First-principles data

crystal, symmetry, case, functional, remark, result, experimental value
Sr2ZrHfO6, "C2/m, No. 12", -, r2SCAN, -, Voigt–Reuss–Hill shear modulus 86.83 GPa; E_Hill 221.5 GPa; ν_VRH 0.275; v_L (polycrystal) 6.560 km s⁻¹; S-wave velocity of the polycrystalline material 3.653 km s⁻¹, -
Ag2CoAl3, "P4/mmm, No. 123", -, MACE-MPA-0 (machine-learned potential), -, c44 34.08 GPa; ν_VRH 0.346; v_L (polycrystal) 4.842 km s⁻¹; S-wave velocity of the polycrystalline material 2.347 km s⁻¹; Debye characteristic temperature from elastic data 320.3 K, -
BaSrLi2S2F2, "P4mm, No. 99", -, PBEsol, -, c33 69.19 GPa; c44 33.32 GPa; ν_VRH 0.254; v_L (polycrystal) 4.858 km s⁻¹; S-wave velocity of the polycrystalline material 2.791 km s⁻¹; Debye characteristic temperature from elastic data 350.6 K, -
BaSrScSbO6, "R3, No. 146", -, GW (G₀W₀@r2SCAN), -, calculated E_g (direct) 6.169 eV, -
Mg2Cd2S3Se, "R3m, No. 160", -, PBEsol, -, volume per atom 25 Å3/atom, -
Rb2GeClBr5, "I4mm, No. 107", +1.6% biaxial strain in the (001) plane, DSH, -, calculated band gap 3.7 eV, -
Ti2AlN MAX phase, -, -, r2SCAN, -, volume per atom 13 Å3/atom, -
Nb3HfO8, "Pmmm, No. 47", +2% uniaxial strain along [100], r2SCAN, -, "density of electronic states g(E) within roughly 0.4 eV on either side of the Fermi level 0.478 states/eV per atom; strain energy 3.769 meV atom⁻¹; σ (uniaxial, tension positive) 4.830 GPa", -
Hg2Zn4SeTe5, "P3m1, No. 156", -, PET-OMat-S (machine-learned potential), -, c44 15.86 GPa; ν_VRH 0.305; v_L (polycrystal) 3.186 km s⁻¹; S-wave velocity of the polycrystalline material 1.686 km s⁻¹; Debye characteristic temperature from elastic data 178.8 K, -
MoTe2, "P-6m2, No. 187", -, HSEsol, -, calculated E_g (direct) 1.425 eV, MoTe2 (P63/mmc): smallest direct gap 1.03 eV (room-temperature photoluminescence)
Cs2TaBr6, P-3m1, -, r2SCAN, -, volume per atom 35 Å3/atom, -
CdMoN2, "P6_3mc, No. 186", "-1.5% uniaxial strain along [0001], other dimensions held", PBEsol, -, calculated band gap 0.0 eV, -
FeCo10Ni, "Pmm2, No. 25", at 10 GPa, PBEsol, -, maximum distance from Co to its first-shell neighbors 2.443 Å; dilatation ΔV/V -3.814 %, -
WRu6Si5, "Cmmm, No. 65", -, PBEsol, -, compression modulus 275 GPa, -
TiSe2, -, sheet, r2SCAN, without LO-TO splitting, ω_max(Γ) 314 cm-1, -
Pb4S2SeTe, "I-42m, No. 121", on the lattice of Hg4S2SeTe, PBEsol, -, calculated band gap 0.0 eV, -
NbRuIrCu, "Pmmm, No. 47", -, r2SCAN, -, volume per atom 14 Å3/atom, -
ScTiCu4In2, "P4/mmm, No. 123", P4/mmm order with 33% unlike pairs, r2SCAN, -, cell length a 4.598 Å; c-axis lattice parameter 6.114 Å; density ρ 7.407 g/cm³; mean nearest-neighbor separation 2.724 Å, -
ScInAlN3, "P3m1, No. 156", -2.4% uniaxial strain along [0001], r2SCAN, -, average electron effective mass 0.29 m_0, -
La2Hf2O5Se2, I4/mmm, -, PBEsol, -, energy at which optical absorption first reaches 10 per micrometre 3.385 eV; R(589 nm) 21.32 %; refractive index at 589 nm 2.716; extinction coefficient κ (λ = 589 nm) 0.024; refractive index at 193 nm 2.422; extinction coefficient κ (λ = 193 nm) 1.938, -
Ta2Pb, "I4/mmm, No. 139", -, r2SCAN, -, calculated band gap 0.0 eV, -
LiZrCu4, "F-43m, No. 216", -, PBEsol, -, volume per atom 14 Å3/atom, -
Pd2Zn3, P-3m1, -, r2SCAN, -, volume per atom 16 Å3/atom, -
Sc6N, P-31m, -, MS2, -, density of electronic states g(E) within roughly 0.2 eV on either side of the Fermi level 1.605 states/eV per atom, -